{"formula": "beryllium", "sg": "P4_2/mnm, no. 136", "xc": "r2SCAN+D3(BJ)", "remark": "doubtful: it includes the strain energy of another functional's geometry", "energy relative to bcc [meV/atom]": -43.76}
{"formula": "ZnSiN2", "sg": "P3m1", "case": "+0.5% uniaxial strain along [0001]", "xc": "DFT-PBE", "volume [Å³ per atom]": 10.8}
{"formula": "chalcopyrite copper gallium diselenide", "case": "at a pressure of 1 GPa", "xc": "DFT (r2SCAN)", "frequency of the lowest Γ-point optical mode (negative values denote imaginary frequencies) [cm⁻¹]": 64.46}
{"formula": "AgAl2Cu", "sg": "Pmm2, no. 25", "xc": "LDA (VWN)", "density of states N(E) averaged over approximately EF ± 0.2 eV [states/eV per atom]": 0.248, "mean carrier speed at the Fermi energy [10⁵ m/s]": 8.396}
{"formula": "AlYO3", "sg": "P3m1", "xc": "DFT (LDA)", "calculated minimum direct band gap [eV]": 3.002}
{"formula": "ordered CuIn0.5Ga0.5O2", "sg": "P-3m1, no. 164", "xc": "DFT-PBEsol", "remark": "doubtful", "static εr": 10.1}
{"formula": "K2CdZnBi2", "sg": "P-6m2", "xc": "DFT-PBEsol", "remark": "doubtful", "elastic stiffness coefficient c44 [GPa]": 9.01, "polycrystalline Poisson's ratio ν (Hill average)": 0.236, "longitudinal wave speed cL in a polycrystal [km/s]": 2.721, "transverse acoustic velocity vT in polycrystalline form [km/s]": 1.600, "θD from the mean sound velocity [K]": 161.8}
{"formula": "BaBi3", "sg": "Pm-3m, no. 221", "xc": "PW91", "volume [Å³ per atom]": 34.8}
{"formula": "nickel chloride", "case": "2D slab", "xc": "hybrid DFT (HSE06)", "calculated band-gap energy [eV]": 4.09}
{"formula": "nickel", "xc": "DFT-PBE", "ρ_calc [g/cm3]": 8.957, "nearest-neighbor distance averaged over all atoms [Å]": 2.487, "cell parameter a [Å]": 3.518, "mean Ni-site bond distance (CN = 12) [Å]": 2.487, "observed": "density 8.9 g/cm³ (cubic, 293 K), a = 3.52 Å"}
{"formula": "NbO8Ti3", "sg": "C2/m, no. 12", "case": "+2.4% uniaxial deformation along [100]", "xc": "revTPSS", "net magnetization [μB per atom]": 0.06}
{"formula": "CaLaO6Ta2", "sg": "Fm-3m, no. 225", "xc": "revPBE", "formation energy [eV per atom]": -2.59}
{"formula": "PbCdSeTe", "sg": "Amm2", "xc": "PBE+D3(BJ)", "density of states N(E) averaged over approximately EF ± 0.2 eV [states/eV per atom]": 0.125}
{"formula": "gold", "xc": "DFT (r2SCAN)", "elastic stiffness coefficient c44 [GPa]": 26.58, "polycrystalline Poisson's ratio ν (Hill average)": 0.442, "longitudinal wave speed cL in a polycrystal [km/s]": 3.111, "transverse acoustic velocity vT in polycrystalline form [km/s]": 1.004, "θD from the mean sound velocity [K]": 130.9, "observed": "C44 42 GPa (cubic, single crystal, 296.5 K), Poisson's ratio 0.44 (293 K), longitudinal speed of sound 3.24 km/s (approximate), transverse speed of sound 1.2 km/s (polycrystal, 295 K), Debye temperature 162 K (fcc)"}
{"formula": "MgSiP2", "sg": "Pna21", "xc": "DFT (LDA)", "formation energy [eV per atom]": -0.41}
{"formula": "cadmium hafnate", "sg": "R3c, no. 161", "xc": "SevenNet-0+D3(BJ) (machine-learned potential)", "Voigt–Reuss–Hill shear modulus [GPa]": 69.88, "Young's modulus E in the Hill approximation [GPa]": 184.4, "elastic stiffness coefficient c11 [GPa]": 292.3, "elastic stiffness coefficient c12 [GPa]": 148.4, "elastic stiffness coefficient c13 [GPa]": 120.0, "elastic stiffness coefficient c33 [GPa]": 207.2}
{"formula": "Ni2O4Zn", "sg": "Fd-3m, no. 227", "xc": "DFT-PBEsol", "density of states N(E) averaged over approximately EF ± 0.4 eV [states/eV per atom]": 0.537, "largest atomic spin magnetic moment [μB]": 0.784}
{"formula": "NiPd3Pt4Si8", "sg": "Pm, no. 6", "xc": "DFT (r2SCAN)", "shortest bond length from Ni to its first coordination sphere [Å]": 2.342, "d_max from Ni to its first coordination shell [Å]": 2.877}
{"formula": "GdLaRu4Si4", "sg": "Cmmm, no. 65", "case": "+0.5% biaxial strain parallel to (010)", "xc": "DFT-PBEsol", "net magnetization [μB per atom]": 0.71}
{"formula": "BrRhS", "sg": "Pmmn, no. 59", "xc": "PET-OMat-S (machine-learned potential)", "remark": "doubtful: it includes the strain energy of another functional's geometry", "formation energy [eV per atom]": -0.52}
{"formula": "O6Si2Ti", "sg": "C222, no. 21", "xc": "DFT-PBEsol", "ρ_calc [g/cm3]": 2.362, "nearest-neighbor distance averaged over all atoms [Å]": 1.639, "cell parameter a [Å]": 5.142, "b-axis length [Å]": 9.411, "c [Å]": 5.811, "mean Ti-site bond distance (CN = 4) [Å]": 1.797}
{"formula": "dicalcium nitride", "sg": "R-3m, no. 166", "xc": "DFT-PBE", "resistivity–mean free path product in the basal plane [10⁻¹⁶ Ω m²]": 22.45, "c-axis resistivity–mean free path product [10⁻¹⁶ Ω m²]": 262.4}
{"formula": "MoSnTe8Zr2", "sg": "P2/m, no. 10", "xc": "DFT (LDA)", "remark": "not the ground state; doubtful: it includes the strain energy of another functional's geometry", "formation energy [eV per atom]": -0.43}
{"formula": "C3MoNbTa", "sg": "Imm2, no. 44", "xc": "DFT-PBEsol", "formation energy [eV per atom]": -0.41}